PBEsol gives HgMnSSe (P3m1) (same cell size and shape as HgZnSSe) a mean Fermi speed of 2.098 10⁵ m/s and a largest local magnetic moment (spin contribution) of 4.208 μ_B.

PBEsol gives NbNiAl2 (I-4m2) (+1.5% shear strain between [110] and [001]) a calculated energy gap of 0.00 eV.

MACE-MPA-0 (machine-learned potential) predicts that HfSnO₄ (Cmmm) has a bulk modulus K of 187 GPa.

HSE06 gives a 2D slab of GeSb₂STe₃ (uniaxial Δa/a_0 = +1.6%, with a the shortest lattice vector) a calculated minimum vertical band gap of 0.657 eV.

PBE gives CuZnInSb2 (Pmmm) (at 6 GPa) a maximum first-shell In–neighbour separation r_max of 3.045 angstrom and a relative volume change of -8.621 %.

HSE06 gives Ni₃GeS₄O (P6̄m2) a calculated energy gap of 0.00 eV.

PBE gives Y₃Mn₂Si₃ (Cmcm) a formation energy from the elements of -0.65 eV/atom.

SevenNet-l3i5 (machine-learned potential) predicts that NiCu₂Al₃ (Fmm2) (remark: doubtful: it relaxed to a cell whose proportions differ from the given one's by over 8%; without LO-TO splitting) has a highest optical phonon frequency at Γ of 383 1/cm.

HSE06@PBE predicts that Se₂S (C2) (under biaxial strain of -1% in the (001) plane) has a calculated energy gap of 1.51 eV.

When unstrained NiFe (alloy, Fm-3m) is measured, the saturation moment per atom is 1.64 μB (magnetic induction). r2SCAN predicts that L10 NiFe (P4/mmm) (+1% biaxial strain in the (001) plane) has a net magnetic moment μ of 1.78 Bohr magnetons per atom.

PBE gives Gd₃AlGe (Pm3̄m) a ρ_calc of 5.840 g/cm³, a nearest-neighbor distance averaged over all atoms of 2.954 angstrom, a lattice parameter along the a axis of 5.457 angstrom and an average distance from the Ge site to its 6 nearest neighbors of 2.728 angstrom.

PBE+U gives manganite (HMnO₂) (pressurized to 16 GPa) a calculated minimum vertical band gap of 1.498 eV.